Calculated properties

TiSn2SiO8 (C2/m) by GGA-PBE => formation energy -2.15 eV per atom
α-cristobalite-like CO<sub>2</sub> by GGA-PBEsol => lattice constant a 4.029 Å, lattice constant c 5.582 Å, density 3.226 g/cm³, mean distance to the nearest neighbour 1.372 Å, shortest distance between two atoms 1.372 Å [measured: CO2 (solid, Pa-3): density 1.6 g/cm³]
Al<sub>2</sub>GaP<sub>3</sub> (Cc), (010) surface, 17.5 Å thick by HSE06@PBE => electron affinity 4.19 eV
MoWSe<sub>4</sub> (Cc), ultrathin sheet, number of layers: 2 by DFT-LDA => calculated smallest direct gap 1.338 eV [measured: bulk MoWSe4 (alloy, P63/mmc): smallest direct gap 1.56 eV (optical absorption at room temperature)]
Ga<sub>4</sub>Ru<sub>3</sub> (C2/m), (001) surface, 14.3 Å thick by r2SCAN meta-GGA => work function 4.26 eV
CdBe<sub>3</sub>S<sub>2</sub>Te<sub>2</sub> (R3m), (11-20) surface, 5.9 Å thick by GGA-PBE => surface energy 0.30 J/m²
AlBAs<sub>2</sub> (R3m), (11-20) surface, 13.0 Å thick by PBEsol+D3(BJ) => calculated band gap 0.21 eV
Mo<sub>3</sub>S<sub>4</sub>Te<sub>2</sub>, ultrathin sheet by DFT-LDA (remark: doubtful) => ionization potential 4.92 eV
Sn<sub>2</sub>In<sub>3</sub> (C2/m), (110) surface, 4.6 Å thick by GGA-PBE => surface energy 0.39 J/m²
Pd<sub>2</sub>CoFe (Pmmm) by GGA-PBE => density of states within about 0.4 eV of the Fermi level 0.973 states/eV per atom, spin polarisation near the Fermi level -67.46 %, largest spin moment on one atom 3.080 μB
Fe2Co3Ni3 (P-4m2) by revTPSS (remark: doubtful: it includes the strain energy of another functional's geometry) => formation energy -0.04 eV per atom
wurtzite MgO (P63mc), (11-20) surface, 9.9 Å film by HSE06@PBE => ionization potential 7.00 eV [measured: MgO (Fm-3m): ionisation energy 6.7 eV (MIES)]
InGaAl2O6 (R3), neutral Li interstitial, 40-atom cell, from the pure elements by PET-OMat-S (machine-learned potential) => formation energy 0.18 eV
SiAs, ultrathin sheet by GGA-PBEsol => electron affinity 3.88 eV
NiTaSi (F-43m), (110) surface, 9.9 Å thick by GGA-PBEsol => mean distance to the nearest neighbour 2.374 Å, distance between the film's outermost nuclei 8.163 Å, shortest distance between two atoms 2.296 Å
Li2In2Ta3NbN8 (C222) by GGA-PBEsol => mean distance from Nb to its 6 nearest neighbours 2.231 Å
α-quartz BeF2 (P3121), (0001) surface, 10.6 Å film by PBE+D3 => ionization potential 9.69 eV
Sn5GeN8 (Pm) by MS2 => mean electron effective mass 0.12 electron masses
CaCdSSe (Pmm2), Ga substituting for Cd, 25% Ga by WC (remark: doubtful) => net spin moment of the cell 0.178 μB, largest spin moment on one atom 0.029 μB
monoclinic AlGaO<sub>3</sub> (C2/m), (100) surface, 11.7 Å thick by GGA-PBEsol => mean distance to the nearest neighbour 1.844 Å, distance between the film's outermost nuclei 9.845 Å, shortest distance between two atoms 1.810 Å
Mn<sub>2</sub>Sb (P4/nmm) by DFT-LDA (remark: not the ground state) => calculated band gap 0.00 eV
NiHfSi<sub>4</sub> (R-3m), (11-20) surface, 5.5 Å thick by optB88-vdW => calculated band gap 0.00 eV
ZrHfC<sub>2</sub> (R-3m), (11-20) surface, 6.6 Å thick by PET-OMat-S (machine-learned potential) => surface energy 3.11 J/m²
Pb<sub>2</sub>SSe (R-3m), (11-20) surface, 8.6 Å thick by GGA-PBE => surface energy 0.26 J/m²
Hf<sub>3</sub>CN<sub>2</sub> (P-3m1) by PET-OMat-S (machine-learned potential) => formation energy -1.59 eV per atom
Sn<sub>2</sub>GeSi<sub>7</sub>C<sub>2</sub> (Cm) by r2SCAN meta-GGA => volume 18.4 Å³ per atom
D019 Co<sub>3</sub>Nb, (0001) surface, 6.2 Å thick by rSCAN => work function 5.09 eV
ZB InAs by GFN1-xTB (tight binding) => longitudinal speed of sound in a polycrystal 3.536 km/s, transverse speed of sound in a polycrystal 1.520 km/s, elastic Debye temperature 168.1 K [measured: longitudinal speed of sound 4.28 km/s, transverse speed of sound 2.35 km/s, Debye temperature 251 K (cubic)]
Co<sub>2</sub>FeWP<sub>2</sub> (Pmn2<sub>1</sub>) by GGA-PBEsol => formation energy -0.55 eV per atom
InSc<sub>4</sub>N<sub>5</sub> (I4/mmm) by GGA-PBE => formation energy -1.44 eV per atom
PbO, Al dopant on a Pb site in a sheet, 25% Al-doped by r2SCAN meta-GGA => lattice constant a 5.151 Å, lattice constant b 5.531 Å, height between the outermost atoms 2.754 Å, mean distance from the doped site to its 4 nearest neighbours 2.163 Å, change in area per atom 6.684 %
Mo<sub>2</sub>SeTe<sub>3</sub> (Pm) by r2SCAN+D3(BJ) => lattice constant a 6.244 Å, lattice constant b 3.436 Å, lattice constant c 13.65 Å, β of the conventional cell 90.15 °